DFT results

Q: What does HSE06+D3 give for Mn₂GeSe₅ in P1̄?
A: The calculated VBM–CBM gap is 0.43 eV.

Task: estimate the r2SCAN meta-GGA result for MnMo₂WC₂ in Pc.
Answer: calculated VBM–CBM gap 0.00 eV

Q: What does HSE06 hybrid DFT give for GaLiO₂ in I4̄2d?
A: The calculated VBM–CBM gap is 5.11 eV.
As measured, GaLiO2 (Pna21) has a band gap of 5.2 eV.

Task: estimate the HSE06 hybrid DFT result for Pd₂La₂O₇ in Fd3̄m.
Answer: calculated VBM–CBM gap 2.04 eV

Q: What does HSE06 hybrid DFT give for Ge2SeS in P21/m?
A: The calculated VBM–CBM gap is 0.86 eV.
Measurements on Ge2SeS (alloy, Pnma) find a band gap of 1.38 eV (polarised absorption and photoreflectance).

Q: What does DFT (PBEsol) give for Mo4CH2 in Pbam?
A: The calculated VBM–CBM gap is 0.00 eV.

Task: estimate the r2SCAN meta-GGA result for Gd2MoO5 in P2/m.
Answer: calculated VBM–CBM gap 0.71 eV

Task: estimate the HSE06 with spin-orbit coupling result for Hg₃B₂H₈Te₂ in C2.
Answer: calculated VBM–CBM gap 3.12 eV

Q: What does r2SCAN meta-GGA give for Ga5Si in P-1?
A: The calculated VBM–CBM gap is 0.00 eV.

Task: estimate the HSE06 hybrid DFT result for LaSrLiAs₂ in P6₃mc.
Answer: calculated VBM–CBM gap 1.11 eV

Task: estimate the r2SCAN meta-GGA result for SnCo₂Sc in I4/mmm.
Answer: calculated VBM–CBM gap 0.00 eV

Task: estimate the r2SCAN meta-GGA result for Si₄CN₄ in Pna2₁.
Answer: calculated VBM–CBM gap 4.79 eV

Task: estimate the HSE06 hybrid DFT result for Zn2Co3IrS8 in R-3m.
Answer: calculated VBM–CBM gap 1.80 eV

Q: What does r2SCAN meta-GGA give for GaFe₂Rb₃O₆ in P2₁?
A: The calculated VBM–CBM gap is 2.74 eV.

Task: estimate the HSE06+D3 result for Mg3SbP in C2/m.
Answer: calculated VBM–CBM gap 1.50 eV

Task: estimate the r2SCAN+U result for RbFe5Ti5F36 in P2/m.
Answer: calculated VBM–CBM gap 3.60 eV